First-principles data

formula  symmetry  system  functional  remark  result  measured
In3Al2As5  R3m  +1% biaxial strain in the (0001) plane  GFN1-xTB (tight binding)  -  E_strain 1.324 meV per atom; average in-plane stress (σxx + σyy)/2 (tensile > 0) 0.836 GPa  -
N2VW  #166  at 10 GPa  PBEsol  doubtful  volume 9 Å3/atom  -
Ag  R-3m  -3% uniaxial strain along [1-100]  LDA  -  volume 16 Å3/atom  unstrained Ag (Fm-3m): volume 17.05 Å³/atom (293 K, diffraction)
HgMg5S6  #156  -  PET-OMat-S (machine-learned potential)  -  c44 17.64 GPa; Poisson's ratio from the Hill-averaged bulk and shear moduli 0.347; vL (polycrystal) 5.099 km s⁻¹; transverse sound velocity vt of the polycrystalline aggregate 2.470 km s⁻¹; Debye temperature ΘD from the average sound velocity 287.7 K  -
CoCuTi2  #123  +6.75% shear strain between [100] and [001]  WC  doubtful  net magnetic moment μ 0.1 Bohr magnetons per atom  -
CdSe3TeZn3  #25  +3.6% shear strain between [010] and [100]  PBE  -  electron effective mass 0.07 m₀  -
Al4PSb3  Pmm2  +2% biaxial strain in the (001) plane  MACE-MPA-0+D3(BJ) (machine-learned potential)  -  volume 27 Å3/atom  -
CdMgO4Zn2  #46  -  SevenNet-0 (machine-learned potential)  -  volume 14 Å3/atom  -